C4H8ClN5 (P-1): theory against experiment

Volume: calculated: r2SCAN+rVV10 9.36 Å³/atom | expt.: 9.85 Å³/atom (291 K, diffraction)